DFT results

Formula  Space group  Case  experiment  Functional  Remark  Result
Re2Al  I4/mmm  -  -  PBE  -  mean atomic volume 14 Å^3/atom
fluorite-type SrCl2  Fm-3m  -  C44 9.72 GPa  PBE+D3  -  C33 71.4 GPa; C44 9.4 GPa; C66 9.4 GPa
hcp Cd  P63/mmc  -  bulk modulus 46.7 GPa (300 K)  rVV10  -  incompressibility 40 GPa
LaIr3  R-3m  -  -  BLYP  -  net magnetization 0.0 μB/atom
pyrite-type NiSe2  Pa-3  -  volume 17.67 Å³/atom (diffraction)  AM05  -  mean atomic volume 16 Å^3/atom
CeIr2  Fd-3m  -  -  LDA  -  site-resolved spin magnetic moment of Ce 0.00 μB
CdI2-type titanium dichloride  P-3m1  -  -  LAK  it relaxed far from the starting structure; in its own antiferromagnetic order  net magnetization 0.0 μB/atom
Na2Ti2Sb2O  I4/mmm  -  -  vdW-DF-cx  -  net magnetization 0.0 μB/atom
wolframite-type MnMoO4  P2/c  -  MnMoO4 (C2/m): formation enthalpy -284.8 kcal/mol (298 K, solution calorimetry)  RPBE  -  formation enthalpy -1.7 eV per atom
InBr  Cmcm  -  volume 32.67 Å³/atom (diffraction)  PBE+D3  -  mean atomic volume 32 Å^3/atom
Bi4Si3O12  I-43d  -  -  HSE06  -  C33 129 GPa; C44 52.6 GPa; C66 52.6 GPa
thallium(I) oxide  R-3m  -  -  PBEsol  -  theoretical bandgap 0.4 eV
rock-salt RbF  Fm-3m  -  formation enthalpy -2.86 eV/atom (298 K)  optB86b-vdW  -  formation enthalpy -2.8 eV per atom
tetragonal barium titanate  -  -  formation enthalpy -394.8 kcal/mol  MS2  -  formation enthalpy -3.3 eV per atom
scheelite YLF  -  -  volume 11.93 Å³/atom (diffraction)  HSE06  -  mean atomic volume 12 Å^3/atom
hausmannite (manganese(II,III) oxide)  -  -  bulk modulus 134 GPa (tetragonal spinel, powder, high-pressure XRD)  PBEsol  -  incompressibility 134 GPa
Lu  P63/mmc  -  bulk modulus 47.6 GPa (hcp, 300 K)  PBE  -  incompressibility 47 GPa
antifluorite rubidium oxide  Fm-3m  -  volume 25.52 Å³/atom (diffraction)  vdW-DF2  -  mean atomic volume 28 Å^3/atom
sodium iodide  Fm-3m  -  formation enthalpy -288 kJ/mol (298 K)  optB86b-vdW  -  formation enthalpy -1.3 eV per atom
cubic cesium silver bismuth chloride  -  -  -  HSE06+D3  -  theoretical smallest direct band-gap energy Eg,dir 3.87 eV
α-BaZn2As2  Pnma  on the r2SCAN structure  -  G₀W₀@HSE06  -  theoretical smallest direct band-gap energy Eg,dir 1.07 eV
aluminum antimonide  F-43m  -  smallest direct gap 2.22 eV (300 K, optical)  optB88-vdW  -  theoretical smallest direct band-gap energy Eg,dir 1.26 eV
rocksalt lanthanum monosulfide  -  -  volume 24.24 Å³/atom (diffraction)  LDA  -  mean atomic volume 24 Å^3/atom
bcc vanadium  -  -  bulk modulus 158 GPa  optB88-vdW  -  incompressibility 186 GPa